DFT results

- Al2AgLiS4 in No. 82: r2SCAN mh* (harmonic average over directions) 1.593 mₑ, polycrystalline shear modulus in the Voigt-Reuss-Hill approximation 23.39 GPa, Young's modulus E in the Hill approximation 61.87 GPa, C11 80.01 GPa, C12 43.34 GPa, C13 50.37 GPa
- ordered In0.25Ga0.75 in No. 139, (1 0 0) surface, 10.2 Å film: r2SCAN (remark: doubtful) mean density of states in a window of roughly ±0.2 eV centred on EF 0.385 states/eV per atom
- Ir2Sc3Mg in No. 123, point defect Cd_Mg, 1 in 4: PBEsol substitution energy E_sub -0.53 eV
- Ni3La2MgSb4 in No. 115, neutral point defect Sb_i, 30-atom cell, from the pure elements: r2SCAN+rVV10 (remark: doubtful: it includes the strain energy of another functional's geometry) ΔEf 2.73 eV
- VTi2Si3 in No. 38: HSE06 mean density of states in a window of roughly ±0.2 eV centred on EF 0.352 states/eV per atom
- Al2InTi3 in No. 123, (1 1 0) surface, 8.1 Å film: r2SCAN+D3(BJ)-ATM mean density of states in a window of roughly ±0.2 eV centred on EF 1.058 states/eV per atom
- GaIr3Y2 in No. 194, neutral point defect Y_Ir, 36-atom cell: BEEF-vdW mean density of states in a window of roughly ±0.4 eV centred on EF 0.623 states/eV per atom
- Zn3BeTe4 in No. 121, (1 0 0) surface, 11.9 Å film: HSE06 E_vac − E_CBM 4.20 eV
- CdAuCs2O in No. 11, (0 1 0) surface, 9.7 Å film: r2SCAN γ_surf 0.27 J/m^2
- CaScCu2Ge2 in P-3m1, (11-20) surface, 8.4 Å film: LDA workfunction 4.08 eV
- LuKO2 in No. 194, neutral point defect Vac_Lu, 32-atom cell, from the pure elements: HSE06 (remark: doubtful: it includes the strain energy of another functional's geometry) ΔEf 13.72 eV
- TaTe2Br2 in C2/m, I substituting for Te (4-fold site), 1 in 16: rVV10 mean density of states in a window of roughly ±0.4 eV centred on EF 0.319 states/eV per atom
- γ-FeSi2, (1 1 0) surface, 7.6 Å film: PBEsol workfunction 4.87 eV [expt.: FeSi2 (Cmce): work function = 4.7 eV (film, ultraviolet photoelectron spectroscopy)]
- Al9Cu2Pt4 in No. 156, neutral point defect Vac_Pt (site 3 of 4), 45-atom cell, from the pure elements: BEEF-vdW (remark: doubtful: it includes the strain energy of another functional's geometry) ΔEf 2.90 eV
- Sn3Ge8Si in No. 25, point defect In_Ge (site 5 of 8), 1 in 16: PBEsol mean density of states in a window of roughly ±0.4 eV centred on EF 0.139 states/eV per atom
- AgCdY10 in No. 139: WC mean density of states in a window of roughly ±0.4 eV centred on EF 1.518 states/eV per atom
- La2PtN2 in Fmmm: SevenNet-l3i5 (machine-learned potential) bulk elastic modulus 111 GPa
- CaPtGeSi2 in I4mm, Zn substituting for Ge, 1 in 9: r2SCAN substitution energy E_sub 0.32 eV
- Nb8CN4 in No. 123, point defect Si_C, 1 in 4: r2SCAN unit-cell edge length a 4.394 angstrom, length of lattice vector c 8.809 angstrom, mean distance between the dopant and its 6 nearest neighbours 2.344 angstrom, volumetric strain based on volume per atom 1.706 %
- Sn3Ir4La2Ge in No. 115, neutral point defect Ir_i, 30-atom cell: PBEsol mean density of states in a window of roughly ±0.4 eV centred on EF 0.513 states/eV per atom
- W2Nb in No. 227: r2SCAN unit-cell edge length a 7.485 angstrom
- Zn3Hg4Te7 in No. 8: HSE06 calculated largest spacing between adjacent energy levels near the Fermi level 0.509 eV, calculated occupied-unoccupied gap 0.509 eV
- RuPdSb in F-43m: HSE06 Poisson's ratio (Hill) 0.357, aggregate compressional wave velocity VP 4.879 km/s, polycrystalline transverse sound velocity 2.299 km/s, θD from the mean sound velocity 293.0 K
- TiScP in No. 129, (1 0 0) surface, 13.0 Å film: HSE06 workfunction 3.81 eV
- Ni3Rh2 in No. 71, (0 0 1) surface, 12.8 Å film: PBEsol workfunction 4.92 eV
- HfZrTa2Si2, (100) film, about 8 Å thick, with Mo for the outermost Ta: HSE06 calculated band gap 0.00 eV
- La2O3-type U2N3, (10-11) surface, 8.3 Å film: SevenNet-l3i5 (machine-learned potential) γ_surf 1.17 J/m^2
- Mo3NbSSe7 in No. 156: GFN1-xTB (tight binding) mean density of states in a window of roughly ±0.4 eV centred on EF 0.302 states/eV per atom
- beta-MoMgO4 in No. 12, point defect Sn_Mo (site 2 of 2), 1 in 4: LDA+U calculated largest spacing between adjacent energy levels near the Fermi level 2.409 eV, calculated occupied-unoccupied gap 0.362 eV [expt.: MoMgO4 (C2/m): optical gap = 4.97 eV (the energy at which the edge's Urbach tails converge, from 100 to 500 K, by optical absorption, on a single crystal)]
- CrRaS2, (001) thin film, about 9 Å thick (on the ordered crystal's own axes), with O for the outermost S: PBEsol mean density of states in a window of roughly ±0.2 eV centred on EF 0.501 states/eV per atom, spin polarization near EF 37.88 %
- Sc2TeSe in P63/mmc, I substituting for Te, 1 in 8: r2SCAN mean density of states in a window of roughly ±0.4 eV centred on EF 0.496 states/eV per atom
- La3Al2Sn2 in Immm, (010) surface, 4.6 Å film: PBEsol workfunction 3.21 eV